{"formula": "ordered K0.5Na0.5BaBr3", "sg": "R3, No. 146", "case": "-1.5% isotropic strain within the (0001) plane", "xc": "PBEsol", "static relative permittivity": 6}
{"formula": "lutetium dititanate", "sg": "C2/m, No. 12", "case": "+3% [001] uniaxial strain", "xc": "PBEsol", "remark": "without LO-TO splitting", "highest-frequency Γ mode without LO–TO splitting [cm⁻¹]": 830}
{"formula": "MnOsAl", "sg": "P4/nmm, No. 129", "xc": "r²SCAN", "V/N [Å³/atom]": 13}
{"formula": "TiNb3", "sg": "Fm-3m, No. 225", "xc": "vdW-DF-cx", "computed band-gap energy [eV]": 0.0}
{"formula": "ordered Na0.5Li1.5BeS2", "sg": "Cm, No. 8", "case": "at 2 GPa", "xc": "PBEsol", "V/N [Å³/atom]": 15}
{"formula": "B4 zinc monoxide", "case": "+1.6% isotropic strain within the (10-10) plane", "xc": "r²SCAN", "V/N [Å³/atom]": 12, "measured": "unstrained ZnO (P63mc): volume 11.90 Å³/atom (298 K, diffraction)"}
{"formula": "LaTi2PdAu", "sg": "I4mm", "xc": "LDA", "V/N [Å³/atom]": 20}
{"formula": "TiVP", "sg": "P-62m, No. 189", "xc": "r²SCAN", "V/N [Å³/atom]": 13}
{"formula": "trigold nitride", "sg": "Pm-3m, No. 221", "xc": "PBEsol", "remark": "doubtful: the gap is so narrow that the bands may be inverted", "hole effective mass (harmonic mean over directions) [m_0]": 0.131}
{"formula": "α-zinc diphosphide", "sg": "P43212, No. 96", "case": "-1.5% [001] uniaxial strain", "xc": "HISS", "computed band-gap energy [eV]": 2.4, "measured": "unstrained ZnP2 (P41212): band gap 2.21 eV (optical spectra)"}
{"formula": "SrSnS2", "sg": "R-3m, No. 166", "xc": "PBEsol", "V/N [Å³/atom]": 26}
{"formula": "Sn2STeSe2", "sg": "Cm", "xc": "LDA", "remark": "doubtful: it includes the strain energy of another functional's geometry", "enthalpy of formation [eV/atom]": -0.1}
{"formula": "InTi5", "sg": "P-6m2", "case": "at 10 GPa", "xc": "optB88-vdW", "electronic DOS in a window of about ±0.2 eV centered on the Fermi energy [states/eV per atom]": 0.990}
{"formula": "ZrSiC2", "sg": "P63mc, No. 186", "case": "under biaxial strain of -2.25% in the (0001) plane, other dimensions fixed", "xc": "HSE06", "computed Eg^dir [eV]": 1.522, "strain energy [meV/atom]": 17.37, "average in-plane stress (tensile positive) [GPa]": -9.661}
{"formula": "RbKAu2SeS", "sg": "Amm2", "case": "-1% biaxial strain in the (001) plane", "xc": "PBEsol", "computed band-gap energy [eV]": 1.7}
{"formula": "SrAu2AgGe", "sg": "Imm2, No. 44", "xc": "r²SCAN", "a-axis lattice constant [Å]": 4.545, "unit-cell parameter b [Å]": 4.584, "length of lattice vector c [Å]": 10.67, "density [g/cc]": 9.887, "nearest-neighbor distance averaged over all atoms [Å]": 2.703}